DFT results

compound; symmetry; case; theory; remark; result; measured
CdInBr3; Pnma; -; r²SCAN+rVV10; -; bulk modulus 22 GPa; -
Hf2Te; C2/m; -; r2SCAN meta-GGA; -; "density 10.06 g/cm³; energy above competing phases 26 meV/atom; cohesive energy 5.55 eV/atom; states at Fermi level 0.59 per eV per atom"; -
MgZrN2; R-3m; -; r²SCANh; -; formation energy -1.62 eV per atom; -
MgPd3TlSb; P3m1; -; r²SCAN+rVV10; -; volume 17.6 Å³ per atom; -
NbNi4Cu4InGa6(110) surface; P-43m; -; r2SCAN meta-GGA; -; adsorption energy of whole CH4 in r2SCAN -0.36 eV; -
scheelite-type calcium molybdate; -; -; r2SCAN meta-GGA; -; "density 4.27 g/cm³; energy above competing phases -186 meV/atom; cohesive energy 5.93 eV/atom"; density = 4.23 g/cm³ (powellite)
AuSc15Ge8Se32; C2/m; -; r²SCAN+rVV10; -; formation energy -1.30 eV per atom; -
Ni7Cu6AlGe2; Pmmm; -; r2SCAN meta-GGA; -; "density 8.85 g/cm³; energy above competing phases 32 meV/atom; cohesive energy 4.38 eV/atom; states at Fermi level 0.31 per eV per atom"; -
Ba3PtV4(PO4)8; P1; -; r²SCAN+U; the magnetic order is undecided; "largest atomic moment 0.83 μB; magnetisation 0.07 T; lead of parallel spins over the best other order 0.0 meV per magnetic atom"; -
Ba2Sc2O5; P4/mmm; -; r2SCAN meta-GGA; -; bulk modulus 116 GPa; -
SrAgAsS3; P213; -; r2SCAN meta-GGA; -; bulk modulus 30 GPa; -
Zn2InGaAl2Sn2N8; Pc; -; r²SCAN+rVV10; -; "density 5.96 g/cm³; energy above competing phases 23 meV/atom; cohesive energy 4.44 eV/atom"; -
Mg26O25; P4/mmm; -; r2SCAN meta-GGA; -; formation energy -2.89 eV per atom; -
Sr2Si5N8; Pmn2_1; -; r²SCAN+rVV10; -; "shear modulus 98 GPa; Young's modulus 246 GPa"; -
Lu2MgHfN4; I4/mmm; -; an optimally tuned hybrid with spin-orbit coupling; -; calculated band gap 1.11 eV; -
Ba2SrBeO4(0001) surface; P-3c1; -; band alignment in G0W0 (on r²SCAN's bands); -; "ionisation energy by G0W0 at the most stable face 4.85 eV; electron affinity by G0W0 -0.17 eV"; -
YbGa3; P63/mmc; -; r2SCAN meta-GGA; -; net magnetic moment 0.00 μB per atom; -
Al5As3S3; Pna2_1; -; r²SCAN+rVV10; -; "density 3.04 g/cm³; energy above competing phases 32 meV/atom; cohesive energy 4.25 eV/atom"; -
TlAgMg3Te5; P1; -; r²SCAN+rVV10; -; bulk modulus 39 GPa; -
TiSn3O8; P2; -; r²SCAN+rVV10; -; bulk modulus 211 GPa; -
Zn24Se6S17; Pm; -; G0W0 with spin-orbit coupling; -; calculated band gap 3.03 eV; -
ZrTi5O12(001) surface; Cm; on: cation; r2SCAN meta-GGA; -; adsorption energy of NH3 on a metal or metalloid ion -1.15 eV; -
TaNbC; Pmc21; neutral C vacancy; r2SCAN meta-GGA; -; change of the net moment by a vacancy 0.00 μB; -
HfTaN2; Pbcm; -; r2SCAN meta-GGA; -; "shear modulus 185 GPa; Young's modulus 464 GPa"; -
ScIrH6; R-3m; -; r2SCAN meta-GGA; -; "shear modulus 29 GPa; Young's modulus 78 GPa"; -
PbCu16Zn8Si7Te32; P-42m; -; HSEsol; -; formation energy -0.29 eV per atom; -
Ba2BiVO6; Cmc2_1; -; r²SCANh; -; calculated band gap 3.95 eV; -
BaNiO2; Pnma; -; r2SCAN meta-GGA; -; volume 15.6 Å³ per atom; BaNiO2 (Cmcm): volume = 15.58 Å³/atom (diffraction)
SnB4O7; P2/c; -; r2SCAN meta-GGA; -; formation energy -2.32 eV per atom; -
K3Bi3SnS8; R-3m; -; G0W0 with spin-orbit coupling; -; calculated band gap 2.15 eV; -
Mg3Zr4N7; I4/mmm; (001) surface, slab: large; r2SCAN meta-GGA; -; adsorption energy of H by r2SCAN 0.71 eV; -
Mn3In3SnSbO12; R3; -; r²SCAN+U; -; "largest atomic moment 4.20 μB; magnetisation 0.00 T; lead of parallel spins over the best other order -13 meV per magnetic atom"; -